Simulation summary

* rhombohedral MgAs$_2$Se$_4$ (No. 166): r2SCAN+rVV10 average volume per atom 23 A^3/atom
* rhombohedral Na$_2$BiPaO$_6$ (No. 146): r2SCAN average volume per atom 14 A^3/atom
* orthorhombic HfNbGe (No. 62): r2SCAN average volume per atom 18 A^3/atom
* tetragonal Fe$_3$Ru (No. 123): r2SCAN average volume per atom 12 A^3/atom
* AcSbOSe2 (P4/nmm): r2SCAN+rVV10 average volume per atom 25 A^3/atom
* monoclinic Rb$_3$OsO$_4$(OH)$_2$ (No. 11): r2SCAN average volume per atom 16 A^3/atom
* monoclinic WFePt$_6$ (No. 12): r2SCAN average volume per atom 15 A^3/atom
* HfZrTiNi2Pd2As4 (Pm): r2SCAN average volume per atom 17 A^3/atom
* triclinic Mn$_6$O$_7$F$_5$ (No. 1): r2SCAN+U average volume per atom 11 A^3/atom
* CsHoZnTe3 (Cmcm): r2SCAN+rVV10 average volume per atom 35 A^3/atom [expt.: volume = 35.31 Å³/atom (153 K, diffraction)]
* tetragonal GdCmV$_2$O$_8$ (No. 119): r2SCAN average volume per atom 14 A^3/atom
* monoclinic Ca$_3$UN$_4$ (No. 13): r2SCAN average volume per atom 15 A^3/atom
* hexagonal Y$_6$Ag$_2$Ge (No. 189): r2SCAN average volume per atom 27 A^3/atom
* monoclinic KNp(AsO$_4$)$_2$ (No. 12): r2SCAN average volume per atom 17 A^3/atom
* triclinic Na$_2$CuHgBr$_6$ (No. 1): r2SCAN+rVV10 average volume per atom 28 A^3/atom
* C10H4Cl5NO2S (P-1): r2SCAN+rVV10 average volume per atom 15 A^3/atom [expt.: volume = 15.86 Å³/atom (294 K, diffraction)]
* tetragonal MgCu$_2$Si$_2$ (No. 139): r2SCAN average volume per atom 15 A^3/atom
* orthorhombic Ba$_2$Pt$_5$Ag$_5$ (No. 47): r2SCAN average volume per atom 21 A^3/atom
* hexagonal Nb$_2$Co$_4$P$_3$ (No. 189): r2SCAN average volume per atom 12 A^3/atom
* CrFe2Ni9 (P4/mmm): r2SCAN average volume per atom 11 A^3/atom
* orthorhombic La$_5$In (No. 65): r2SCAN average volume per atom 34 A^3/atom
* monoclinic TiRhCu (No. 15): r2SCAN average volume per atom 14 A^3/atom
* hexagonal HfRuSn (No. 189): r2SCAN average volume per atom 18 A^3/atom
* orthorhombic Sr$_2$Si: r2SCAN average volume per atom 33 A^3/atom [expt.: volume = 33.35 Å³/atom (diffraction)]